Calculated properties

Crystal	Symmetry	Case	measured	Functional	Remark	Result
cubic spinel cadmium indate	-	-	-	HSE06@PBE	-	calculated smallest direct gap 2.360 eV
monoclinic Cr$_3$Se$_4$	-	-0.8% axial strain in the [010] direction	unstrained Cr3Se4 (C2/m): ordered moment = 4 μB (for Cr, 4.2 K, Cr I site)	LDA	-	near-Fermi-level density of states (DOS, window half-width ≈ 0.2 eV) 0.328 states/eV per atom; spin polarization near the Fermi level 82.49 %; highest spin magnetic moment among all atomic sites 3.717 μ_B
ScGaN$_2$ (scandium gallium nitride)	P3m1	-	-	GGA-PBE	-	volume per atom 13.2 A^3/atom
MgZn$_5$O$_6$ (magnesium zinc oxide)	P$\bar{3}$m1	-3% axial strain in the [11$\bar{2}$0] direction	-	GGA-PBE	-	volume per atom 10.0 A^3/atom
In$_4$GaP$_2$Sb$_3$	R3m	[0001] axis strained by +2.4%, remaining dimensions unchanged	-	GGA-PBE	-	mean nearest-neighbour distance 2.677 angstrom; shortest Ga nearest-neighbour distance 2.414 angstrom; longest Ga–neighbour distance in the first coordination sphere 2.414 angstrom
spinel Mg$_2$VO$_4$	-	non-spin-polarized	-	GGA-PBEsol	-	energy relative to the ferromagnetically initialized configuration 251.0 meV per V atom
HfVSi4	Amm2	-	-	GGA-PBE	-	formation energy per atom -0.39 eV per atom
Heusler Ni2MnSn	Fm-3m	-0.75% biaxial strain in the (111) plane	unstrained Ni2MnSn (Fm-3m): volume = 13.91 Å³/atom (diffraction)	MACE-MPA-0 (machine-learned potential)	-	volume per atom 13.8 A^3/atom
YSb (yttrium antimonide)	P6$_3$/mmc	-	YSb (Fm-3m): bulk modulus = 58 GPa (synchrotron powder X-ray diffraction under pressure)	GGA-PBEsol	-	incompressibility 64 GPa
beta-Ti3Au	Pm-3n	-1% biaxial strain in the (001) plane	-	r²SCAN	-	near-Fermi-level density of states (DOS, window half-width ≈ 0.2 eV) 0.881 states/eV per atom; E$_{strain}$ 3.710 meV atom⁻¹; average in-plane stress (σ$_{xx}$ + σ$_{yy}$)/2 (tensile > 0) -3.178 GPa
Ge$_2$Si$_3$C$_3$Sn$_2$	R3m	-	-	GGA-PBE	-	near-Fermi-level density of states (DOS, window half-width ≈ 0.2 eV) 0.117 states/eV per atom
ZrSSe	-	two-dimensional structure	-	r²SCAN	-	calculated smallest direct gap 1.187 eV
Hg$_3$S$_2$Se	P3m1	-	-	GGA-PBEsol	-	volume per atom 26.7 A^3/atom
Sc$_2$GaAl intermetallic	Cmmm	biaxially strained by +1.6% in the (100) plane	-	GGA-PBE	-	calculated E$_g$ 0.00 eV
B2NAs	P-4m2	-0.5% uniaxial strain along [001]	-	GGA-PBE	-	E$_{strain}$ 0.315 meV atom⁻¹; stress along the uniaxial loading direction (positive for tension) -1.961 GPa
Si$_7$C$_6$Ge	R3m	external pressure of 3 GPa	-	r2SCAN+rVV10	-	near-Fermi-level density of states (DOS, window half-width ≈ 0.4 eV) 0.111 states/eV per atom
diamond cubic silicon	-	external pressure of 3 GPa	Si (Fd-3m) at ambient pressure: volume = 20.02 Å³/atom (300 K, diffraction)	GFN1-xTB (tight binding)	-	volume per atom 21.3 A^3/atom
MgSiN$_2$ (magnesium silicon nitride)	R$\bar{3}$m	-	-	GGA-PBEsol	doubtful	optical birefringence (extraordinary minus ordinary) -0.066
ZnS	P63mc	started as P63mc (form 1)	ZnS (phase not stated): formation enthalpy = -48.5 kcal/mol (298 K)	GGA-PBEsol	-	formation energy per atom -0.81 eV per atom
rock-salt vanadium carbide	Fm$\bar{3}$m	-	volume = 9.14 Å³/atom (diffraction)	PET-OMAD-S (machine-learned potential)	-	volume per atom 8.7 A^3/atom
CuSnO$_2$ (copper tin oxide)	P4mm	[001] axis strained by +4.5%, remaining dimensions unchanged	-	PBE+D3(BJ)	-	mean nearest-neighbour distance 2.036 angstrom; shortest Cu nearest-neighbour distance 1.962 angstrom; longest Cu–neighbour distance in the first coordination sphere 1.962 angstrom
cubic CsPbF3	Pm-3m	+1% uniaxial strain along [001]	-	GGA-PBEsol	without LO-TO splitting	highest optical phonon frequency at Γ 164 cm^-1
Pt$_2$NiCu$_3$ intermetallic	Cm	biaxially strained by -2% in the (001) plane	-	EAM (force field)	-	E$_{strain}$ 9.690 meV atom⁻¹; average in-plane stress (σ$_{xx}$ + σ$_{yy}$)/2 (tensile > 0) -6.757 GPa
PtTe (platinum telluride)	P6$_3$/mmc	-	volume = 19.93 Å³/atom (diffraction)	GGA-PBEsol	-	volume per atom 21.4 A^3/atom